crystal, symmetry, case, functional, remark, result, experimental value
PbGeO2, "Cm, No. 8", at 4 GPa, rev-vdW-DF2, -, calculated smallest direct gap 1.336 eV, -
potassium disilicate, "I4_1/a, No. 88", -2% biaxial strain in the (110) plane, PBE+D3, doubtful, hole mass (harmonic mean over directions) 4.828 m_e, -
rock-salt zinc telluride, "Fm-3m, No. 225", -, revPBE, -, volume 25.2 Å³/atom, ZnTe (F-43m): volume = 28.22 Å³/atom (diffraction)
tetragonal WO3, P4/ncc, +1.5% biaxial strain in the (100) plane, PBE, -, lattice constant c 8.089 Å; density 6.607 g/cm³; mean distance to the nearest neighbour 1.840 Å; shortest distance from O to its first shell of neighbours 1.763 Å; longest distance from O to its first shell of neighbours 1.918 Å; strain normal to the (100) plane -0.465 %, "unstrained WO3 (P21/c): density = 7.16 g/cm³; unstrained WO3 (P4/ncc): a = 5.288, c = 7.863 Å (diffraction)"
Ti2NCl, "P-6m2, No. 187", -, PBE, -, formation energy -1.03 eV/atom, -
MgZn2O3, "C2/m, No. 12", -0.8% uniaxial strain along [100], PBEsol, -, "energy relative to the unstrained cell 0.483 meV/atom; uniaxial stress, positive in tension -1.840 GPa", -
KTaO3, Pm-3m, -, PW91, -, calculated smallest direct gap 2.827 eV, "smallest direct gap = 4.15 eV (295 K, spectroscopic ellipsometry)"
InGa5As3Sb3, "P3m1, No. 156", -, PET-OMat-S+D3(BJ) (machine-learned potential), -, bulk modulus 55 GPa, -
hafnium titanate, "P4/nbm, No. 125", started as P4/nbm, PBEsol, -, formation energy -3.38 eV/atom, "HfTiO4 (orthorhombic alpha-PbO2 type, disordered, Pbcn): formation enthalpy = -3.513 eV/atom (powder, 298 K, oxide-melt solution calorimetry with tabulated oxide enthalpies)"
zinc-blende SiGe, -, -, LAK, doubtful: it includes the strain energy of another functional's geometry, formation energy 0.04 eV/atom, -
KNaTa2S6, "P4/mmm, No. 123", at 8 GPa, PBE, doubtful, density of states within about 0.2 eV of the Fermi level 0.289 states/eV per atom, -
KAgIn2Te4, "I-4, No. 82", -, PBE, -, density 4.619 g/cm³; mean distance to the nearest neighbour 2.911 Å; lattice constant a 7.177 Å; lattice constant c 12.38 Å; mean distance from the Te site to its 3 nearest neighbours 2.872 Å, -
orthorhombic magnesium germanium nitride, "Pna2_1, No. 33", -, PW91, -, hole mass (harmonic mean over directions) 0.569 m_e, -
Ge2P2Te, -, "two-dimensional structure, -1.2% biaxial strain in its plane", MACE-MPA-0 (machine-learned potential), without LO-TO splitting, highest zone-center phonon frequency 335 cm-1, -
CaBe2Sb2, "P-3m1, No. 164", -, PBEsol, -, formation energy -0.29 eV/atom, -
TiTaW2Mo4, "R-3m, No. 166", -1% biaxial strain in the (0001) plane, SevenNet-0 (machine-learned potential), -, volume 16.1 Å³/atom, -
Y3Ni6Si2, "Im-3m, No. 229", +1.2% uniaxial strain along [111], PBE, -, energy relative to the unstrained cell 1.199 meV/atom, -
WNbS2Se2, "P3m1, No. 156", +3% biaxial strain in the (0001) plane, GFN1-xTB (tight binding), -, "density of states within about 0.2 eV of the Fermi level 0.814 states/eV per atom; energy relative to the unstrained cell 16.12 meV/atom; mean in-plane stress, positive in tension 4.584 GPa", -
Ta4NbC5, R-3m, -3% uniaxial strain along [0001], AM05, -, volume 10.8 Å³/atom, -
Al2PAs, "R3m, No. 160", -, PBE, -, formation energy -0.55 eV/atom, -
PbSnO2, "P4mm, No. 99", +0.5% uniaxial strain along [110], rev-vdW-DF2, -, "energy relative to the unstrained cell 0.167 meV/atom; uniaxial stress, positive in tension 0.678 GPa", -
Ni3Cu3Sn2, Pmm2, +1% biaxial strain in the (001) plane, TPSS, -, density of states within about 0.2 eV of the Fermi level 0.537 states/eV per atom, -
tungsten ditelluride, -, "two-dimensional structure, +1% uniaxial strain in its plane, at right angles to a shortest lattice vector", PBE, -, transverse strain in the plane -0.328 %, -
Mg3Hg3S4Se2, "Cm, No. 8", -, PBE0@PBE, -, calculated band gap 1.75 eV, -
CaPbSn2O6, "P4mm, No. 99", -, PBE, -, mean electron effective mass 0.25 m_e, -
Cd2TeSe, "P-4m2, No. 115", -, bond-order (force field), -, volume 30.6 Å³/atom, -
cubic rubidium lead iodide, -, -, MS2, -, elastic constant C44 3.50 GPa; Poisson's ratio (Hill average) 0.309; longitudinal speed of sound in a polycrystal 2.437 km/s; transverse speed of sound in a polycrystal 1.281 km/s; elastic Debye temperature 115.9 K, -
TiIr3Si3Ge, Pm, -, SevenNet-0 (machine-learned potential), doubtful: it relaxed to a cell whose proportions differ from the given one's by over 8%, shear modulus (Hill average) 26.12 GPa; Young's modulus (Hill average) 72.27 GPa, -
Lu2Bi2AsCl, "P3m1, No. 156", at 2 GPa, PBE+D3(BJ), -, density of states within about 0.4 eV of the Fermi level 0.634 states/eV per atom, -
TaMoSTe3, "P3m1, No. 156", +2.25% shear strain between [1-100] and [0001], rev-vdW-DF2, -, mean distance to the nearest neighbour 2.656 Å; shortest distance from S to its first shell of neighbours 2.474 Å; longest distance from S to its first shell of neighbours 2.484 Å, -
Cr2MnFe, "P4/mmm, No. 123", -, LAK, -, calculated band gap 0.00 eV, -
Al2BN3, P63mc, -, PBE, -, mean electron effective mass 0.50 m_e, -